| compound | space group | case | functional | remark | result | observed |
|---|---|---|---|---|---|---|
| CaAl2B2O7 | R32 | Cd(Al), 1 out of 8 | HSE06 | - | theoretical widest gap near the Fermi level 4.100 eV; theoretical gap between filled and empty levels 1.760 eV; net spin moment of the cell 1 μB; largest spin moment on one atom 0.766 μB | - |
| InAl2As3 | P1 | - | GW (G₀W₀@r2SCAN) | - | theoretical widest gap near the Fermi level 1.795 eV; theoretical gap between filled and empty levels 1.795 eV | - |
| WMoS4 | - | V(Mo)^× in a sheet, periodic cell with 24 atoms | HSEsol | - | theoretical widest gap near the Fermi level 0.747 eV; theoretical gap between filled and empty levels 0.615 eV | - |
| SbBrCl3 | P1 | V(Cl)^× (site 4 of 6), periodic cell with 30 atoms | HSE06+D3(BJ) | - | theoretical widest gap near the Fermi level 1.170 eV; theoretical gap between filled and empty levels 1.092 eV; net spin moment of the cell 1 μB; largest spin moment on one atom 0.302 μB | - |
| Sr2CrTaO6 | I4/m | Rb(Sr), 1 out of 8 | PBEsol | not the ground state | theoretical widest gap near the Fermi level 0.606 eV; theoretical gap between filled and empty levels 0.000 eV | - |
| Cd7S6Se | R3m | - | HSE06 | - | theoretical widest gap near the Fermi level 1.715 eV; theoretical gap between filled and empty levels 1.715 eV | - |
| Al3As2Sb | Pm | V(As)^× (site 1 of 4), periodic cell with 48 atoms | r²SCAN | - | theoretical widest gap near the Fermi level 0.301 eV; theoretical gap between filled and empty levels 0.000 eV | - |
| YSc4In3N8 | P2/m | Ca substituting for Sc (site 2 of 2), 1 in 12 | r²SCAN | - | theoretical widest gap near the Fermi level 1.597 eV; theoretical gap between filled and empty levels 0.000 eV | - |
| BaSiP2O8 | C2/m | Br(O) (4-fold site), 1 out of 24 | DD-r2SCANH | - | theoretical widest gap near the Fermi level 4.657 eV; theoretical gap between filled and empty levels 4.657 eV; net spin moment of the cell 1 μB; largest spin moment on one atom 0.188 μB | - |
| gamma-tellurium dioxide | - | P(O) (next to 1 Te), 1 out of 16 | WC | doubtful | theoretical widest gap near the Fermi level 1.298 eV | undoped TeO2 (α, P41212): optical gap = 3.75 eV |
| Ag3TaSSe3 | R3m | Au substituting for Ag, 1 in 12 | DD-RSH-CAM | - | theoretical widest gap near the Fermi level 3.117 eV; theoretical gap between filled and empty levels 3.117 eV | - |
| CaV2O6 (calcium metavanadate) | C2/m | Ta(V), 1 out of 6 | TPSSh | - | theoretical widest gap near the Fermi level 3.813 eV; theoretical gap between filled and empty levels 3.813 eV | - |
| InGaSe2 | Pmma | - | B1WC | - | theoretical widest gap near the Fermi level 1.443 eV; theoretical gap between filled and empty levels 1.443 eV | - |
| SrTiF5 | C2/c | V(Ti)^×, periodic cell with 28 atoms | HSE06 | - | theoretical widest gap near the Fermi level 4.288 eV; theoretical gap between filled and empty levels 4.288 eV; net spin moment of the cell 0.000 μB; largest spin moment on one atom 0.000 μB | - |
| Ga6AlPAs6 | R3m | - | r²SCAN | - | theoretical widest gap near the Fermi level 1.204 eV; theoretical gap between filled and empty levels 1.204 eV | - |
| Sc2Sb2Se3Te3 | - | Pb(Sb) (3-fold site) in a sheet, x_Pb = 25% | v2-sregTM | - | theoretical widest gap near the Fermi level 0.459 eV; theoretical gap between filled and empty levels 0.000 eV | - |
| Cs2Al2As2O9 | P-1 | - | HSE03 | - | theoretical widest gap near the Fermi level 5.640 eV; theoretical gap between filled and empty levels 5.640 eV | - |
| Ag6SiSO8 | I4_1/amd | Zr(Ag) (5-fold site), 1 out of 12 | N12 | - | theoretical widest gap near the Fermi level 0.502 eV; theoretical gap between filled and empty levels 0.000 eV | - |
| Cd3SSe2 | P3m1 | P(Se) (site 2 of 4), x_P = 25% | r²SCAN | doubtful | theoretical widest gap near the Fermi level 0.372 eV | - |
| Sn2Si3 | I-4m2 | Sn(Si)^× (site 2 of 3), periodic cell with 30 atoms | HSE06 | - | theoretical widest gap near the Fermi level 0.570 eV; theoretical gap between filled and empty levels 0.570 eV | - |
| chalcopyrite AgGaS2 | I-42d | Te substituting for Ag, 25% Te | RS-DDH | doubtful | theoretical widest gap near the Fermi level 0.790 eV | undoped AgGaS2 (I-42d): band gap = 2.7 eV (77 K, photoluminescence excitation) |
| Cu2SnCl6 | R3 | O substituting for Cl (site 2 of 2), 1 in 24 | HSE06+D3(BJ) | doubtful | theoretical widest gap near the Fermi level 1.735 eV | - |
| AuI (gold monoiodide) | Cmme | Cl(I), 1 out of 16 | DD-r2SCANH | - | theoretical widest gap near the Fermi level 2.359 eV; theoretical gap between filled and empty levels 2.359 eV | - |
| GeSb2Te4 | R3m | - | r²SCAN | - | theoretical widest gap near the Fermi level 0.278 eV; theoretical gap between filled and empty levels 0.278 eV | - |
| YScGa2N4 | P2/m | - | OFR2 | - | theoretical widest gap near the Fermi level 1.538 eV; theoretical gap between filled and empty levels 1.538 eV | - |
| InBiSe2 | R3m | - | LMBJ | - | theoretical widest gap near the Fermi level 0.751 eV; theoretical gap between filled and empty levels 0.751 eV | - |
| Hf2Zr2TiS10 | Cm | neutral Hf-on-Zr antisite (site 2 of 2), 30-atom cell | HSE06+D3(BJ) | - | theoretical widest gap near the Fermi level 1.404 eV; theoretical gap between filled and empty levels 1.404 eV | - |
| Al6BAs7 | R3m | Ga(B), 1 out of 4 | HSE06 | - | theoretical widest gap near the Fermi level 1.201 eV; theoretical gap between filled and empty levels 1.201 eV | - |
| Rb2MnF5 | P4/mmm | - | MS0 | - | theoretical widest gap near the Fermi level 2.004 eV; theoretical gap between filled and empty levels 2.004 eV | - |
| chalcopyrite CuInS2 | I-42d | Sb substituting for Cu, 1 in 8 | r2SCAN+D3(BJ) | - | theoretical widest gap near the Fermi level 0.485 eV; theoretical gap between filled and empty levels 0.485 eV | undoped CuInS2 (chalcopyrite, I-42d): band gap = 1.5 eV |
| CrF5 (chromium pentafluoride) | C2/c | - | HISS | doubtful | theoretical widest gap near the Fermi level 3.362 eV | - |
| AgAlO2 (silver aluminum oxide) | P6_3/mmc | Pb(Al), 1 out of 8 | PBEsol | - | theoretical widest gap near the Fermi level 0.519 eV; theoretical gap between filled and empty levels 0.000 eV | undoped AgAlO2 (Pna21): band gap = 2.95 eV (powder) |